With r2SCAN0, we obtain for hexagonal RbPbCO3F (P-6m2, no. 187) a r²SCAN0 energy gap E_g of 5.49 eV. Experimentally, it has a band gap of 4.1 eV (powder, 295 K, diffuse reflectance absorption edge).